Calculated properties

W3Pd2 (I4/mmm), +2% biaxial strain in the (110) plane by PET-OMAD-S (machine-learned potential) -> cell volume per atom 15.1 A^3/atom
SnZrSe2Te2 (Cm), -3.6% biaxial strain in the (100) plane by r2SCAN+D3(BJ) -> cell volume per atom 28.1 A^3/atom
Fe3Pt2PdNi6 (Pmm2), at 2.5 GPa by DFT (PBEsol) -> cell volume per atom 11.8 A^3/atom
Ti3Mo4 (I4/mmm), -0.8% biaxial strain in the (001) plane by EAM (force field) -> cell volume per atom 16.2 A^3/atom
NbAu3 (Pmmn) by hybrid DFT (HSE06) -> cell volume per atom 17.2 A^3/atom
TaTiSi3C5 (Cm) by DFT (r2SCAN) -> cell volume per atom 11.6 A^3/atom
MgV5O12 (C2), +1% uniaxial strain along [100] by HSE12s -> cell volume per atom 13.5 A^3/atom
C24H18N6 (P-1), (010) plane strained biaxially by +1.2% by rVV10 -> cell volume per atom 9.9 A^3/atom; vs measured: unstrained C24H18N6 (P-1): volume = 10.20 Å³/atom (298 K, diffraction)
PbHg3S2Se2 (Pmm2), Aem2-ordered by DFT (r2SCAN) -> cell volume per atom 30.0 A^3/atom
Mg2PdAl (P4/mmm), under uniaxial strain of -2.4% in the [100] direction by DFT (r2SCAN) -> cell volume per atom 16.8 A^3/atom
NiGe (C2/m), +0.5% biaxial strain in the (001) plane by hybrid DFT (HSE06) -> cell volume per atom 13.3 A^3/atom; vs measured: unstrained NiGe (Pnma): volume = 13.40 Å³/atom (diffraction)
FeBiO4 (I41md) by DFT (PBEsol) -> cell volume per atom 12.2 A^3/atom